Task: estimate the Stillinger-Weber (force field) result for monoclinic Zn4CdS3Se2 (Cm, monoclinic).
Answer: mean atomic volume 22.0 Å3/atom

When ScN (Fm-3m) is measured, the volume is 11.46 Å³/atom (diffraction).
Task: estimate the PET-OMAD-S (machine-learned potential) result for rock-salt scandium(III) nitride (Fm-3m, cubic).
Answer: mean atomic volume 11.1 Å3/atom

Q: What does DFT-PBEsol give for rhombohedral Li4Cu2AgAl (R-3m, rhombohedral)?
A: The mean atomic volume is 13.7 Å3/atom.

In experiments on Ag (Fm-3m), the volume is 16.87 Å³/atom (diffraction).
Task: estimate the WC result for Ag (Fm-3m).
Answer: mean atomic volume 16.7 Å3/atom

Task: estimate the MACE-MPA-0 (machine-learned potential) result for orthorhombic TiNbSi4 (F222, orthorhombic).
Answer: mean atomic volume 14.5 Å3/atom

Q: What does PBE+D3(BJ) give for monoclinic Sn3S2Se4 (Cm, monoclinic)?
A: The mean atomic volume is 24.6 Å3/atom.

As measured, TiFe2Sn (Fm-3m) has a volume of 13.96 Å³/atom (diffraction).
Task: estimate the DFT-PBEsol result for Heusler TiFe2Sn (Fm-3m, cubic).
Answer: mean atomic volume 13.2 Å3/atom

Task: estimate the PBE+D3 result for monoclinic In4GaAs2Sb3 (Cm, monoclinic).
Answer: mean atomic volume 31.8 Å3/atom

Q: What does PET-OMAD-S+D3(BJ) (machine-learned potential) give for BiSbS3 (Cm)?
A: The mean atomic volume is 22.3 Å3/atom.

Q: What does DFT-PBE give for monoclinic In2Y3Al3N8 (Pm, monoclinic)?
A: The mean atomic volume is 14.4 Å3/atom.

In the lab, La (Fm-3m) shows a volume of 37.03 Å³/atom (diffraction).
Q: What does DFT-PBEsol give for fcc lanthanum metal (Fm-3m, cubic)?
A: The mean atomic volume is 33.8 Å3/atom.

Task: estimate the DFT-PBEsol result for monoclinic ZrTiGe2Si2 (C2, monoclinic).
Answer: mean atomic volume 15.8 Å3/atom